Simulation summary

rubidium monoxide (R-3m, rhombohedral); r²SCAN+rVV10, harmonic; lowest optical phonon at Γ (negative if imaginary) by r2SCAN 42 cm⁻¹; highest phonon at Γ without the LO shift by r2SCAN 292 cm⁻¹; lowest phonon among the waves that double the cell (negative if imaginary) by r2SCAN -13 cm⁻¹; most imaginary phonon (negative, or 0 if there is none) by r2SCAN -13 cm⁻¹; top of the phonon spectrum by r2SCAN 338 cm⁻¹
NaLiCr2S4 (Imma, orthorhombic), transition: Curie; r²SCAN fit to orders, Monte Carlo; Curie temperature by the fit to orders 113 K
LuIrC (P42/mmc, tetragonal); rev-vdW-DF2; density 13.59 g/cm³; states at Fermi level 0.313 per eV per atom
NH4PBr4 (P-1); r²SCAN+D4; energy of formation -0.49 eV/atom
palladium silicide (P-62m, hexagonal); the RPA on formation and cohesion (on PBEsol's orbitals); formation energy by the RPA -0.70 eV per atom; cohesive energy by the RPA 4.50 eV per atom; vs experiment: formation enthalpy = -240.2 kJ/mol, or -0.8297 eV/atom
Hg3C2H2 (I213, cubic); DD-r²SCANH with spin-orbit coupling; excess of the least direct gap over the band gap by DD-r2SCANH 0.00 eV
potassium ferrate(V) (Pnma, orthorhombic); r²SCAN (remark: the magnetic order is undecided); net moment 0.38 μB/atom
tetraphosphorus trisulfide diiodide (P21/m, monoclinic); r²SCAN+D4; volume 30.5 Å³/atom; vs experiment: P4S3I2 (P-1): volume = 28.89 Å³/atom (180 K, diffraction)
PdCuAu2 (P4/nmm, tetragonal); r²SCAN; net moment 0.00 μB/atom
Pb5Mn2O9 (Cm, monoclinic); r²SCAN+U; energy of formation -1.40 eV/atom
LiNd2BiO6 (P21/c, monoclinic); r²SCAN (remark: the crystal is unstable); energy to give off O2 0.83 eV per molecule
BaLuFe3O7 (P312, trigonal); r²SCAN; volume 14.2 Å³/atom